Calculated properties

crystal, space group, case, experiment, theory, remark, result
Ge2Hf3N8Si, No. 6, -, -, PBE, doubtful: it includes the strain energy of another functional's geometry, formation energy referenced to the P21/m phases of GeSi2N4 and GeHf2N4 79.6 meV per atom
SbAsI6, R3, -, -, r2SCAN+D3(BJ), -, a-axis length 7.319 Å; length of lattice vector c 20.48 Å; D_calc 5.023 g/cc; average nearest-neighbor distance ⟨d_NN⟩ 2.858 Å; average spacing between adjacent layers 6.828 Å
AgAl2Co, No. 123, "germanium incorporated on the aluminum sublattice, doped with 25% germanium, biaxially strained by -2.4% in the ordered crystal's own (001) plane", -, PBE, -, electronic DOS in a window of about ±0.4 eV centered on the Fermi energy 0.453 states/eV per atom; degree of spin polarisation around E_F 0.81 %; net spin magnetization integrated over the cell 1.122 Bohr magnetons; highest spin moment of any atom 0.546 Bohr magnetons
ordered Cd0.5Zn0.5Se, No. 156, "(11-20)-oriented surface, film 6.1 angstroms in thickness", "bulk Cd0.5Zn0.5Se (alloy, F-43m): band gap = 2.1 eV (experimental value quoted from Adachi's 2009 compilation)", PBE, -, calculated energy band gap 2.3 eV
BiSb3Se4Te2, No. 6, "two-dimensional (2D) nanosheet, 1L", -, PET-MAD-S 1.6+D3(BJ) (machine-learned potential), -, formation energy from the elements -0.2 eV atom⁻¹
Al2As2GaN, No. 44, -, -, LDA, -, electronic DOS in a window of about ±0.2 eV centered on the Fermi energy 0.033 states/eV per atom
NbReS6W, No. 8, "two-dimensional (2D) nanosheet, 1L", -, MACE-MPA-0+D3(BJ) (machine-learned potential), -, formation energy from the elements -0.8 eV atom⁻¹
BiIn, No. 129, -, volume = 29.88 Å³/atom (diffraction), CHGNet 0.3.0 (machine-learned potential), doubtful: it relaxed to a cell whose proportions differ from the given one's by over 8%, cell volume per atom 31 Å³/atom
BrCl5Na6, No. 10, "neutral sodium vacancy (site 4 of 4), simulation box of 24 atoms", -, rSCAN, -, net spin magnetization integrated over the cell 1 Bohr magnetons; highest spin moment of any atom 0.190 Bohr magnetons
BrI2Rb3, No. 123, "(110)-oriented surface, film 6.0 angstroms in thickness", -, vdW-DF-C09, -, VBM depth below vacuum 4.8 eV
FePdSi4, R-3m, "Ag substituting for Pd, 1 in 4", -, r2SCAN, -, ΔE_sub 2.1 eV
beta-GaSe, No. 194, "two-dimensional (2D) nanosheet, 1L", GaSe (phase not stated): electron affinity = 3.35 eV, HSE06@PBE, -, electron affinity 3.4 eV
MgZn3O4, Cm, "neutral Zn vacancy (site 1 of 3), under -2.4% of biaxial strain in the (11-20) plane, 32-atom cell", -, PBEsol, "doubtful: the moment doesn't fit the electron count, so bands are partly filled on this k-mesh", net spin magnetization integrated over the cell 1.873 Bohr magnetons; highest spin moment of any atom 0.286 Bohr magnetons
tetragonal BaTiO3, P4mm, -, "a = 3.992, c = 4.036 Å (tetragonal perovskite, 298 K)", PBEsol, -, a-axis length 3.962 Å; length of lattice vector c 4.061 Å
cubic CV, -, "(001)-oriented surface, film 4.1 angstroms in thickness", CV (Fm-3m): work function = 3.85 eV (298 K), PBEsol, -, E_vac − E_F 4.0 eV
GaN, -, "(110) thin film, ca. 10 Å thick, outermost gallium exchanged for scandium", -, r2SCAN+D3(BJ), -, electron affinity 1.8 eV
Ga3AlN2P2, P3m1, -, -, LDA, -, calculated energy gap between occupied and unoccupied states 0.000 eV
W2Ni, I4/mmm, "(101) surface, 8.9 Å film", -, PBEsol, -, electronic DOS in a window of about ±0.2 eV centered on the Fermi energy 0.844 states/eV per atom
CdMgSTe, No. 160, "(11-20)-oriented surface, film 6.5 angstroms in thickness", -, PBEsol, -, average nearest-neighbor distance ⟨d_NN⟩ 2.504 Å; geometric slab thickness excluding atomic radii 4.960 Å; shortest nearest-neighbor distance 2.369 Å
CSZr2 MAX phase, -, "nitrogen incorporated on the carbon sublattice, 25% N-doped", -, LDA, -, electronic DOS in a window of about ±0.4 eV centered on the Fermi energy 0.294 states/eV per atom
MoNi3, No. 59, "(100)-oriented surface, film 4.2 angstroms in thickness", -, PBEsol, -, E_surf 2.5 J/m^2
L12 AlZr3, -, "(111)-oriented surface, film 5.1 angstroms in thickness", -, PBE, -, average nearest-neighbor distance ⟨d_NN⟩ 2.931 Å; geometric slab thickness excluding atomic radii 2.431 Å; shortest nearest-neighbor distance 2.931 Å
PtSnTe4, No. 12, "(100)-oriented surface, film 16.4 angstroms in thickness", -, PBEsol, -, E_surf 0.1 J/m^2
GaNbO4, No. 119, -, GaNbO4 (C2): volume = 12.59 Å³/atom (diffraction), r2SCAN, -, cell volume per atom 12 Å³/atom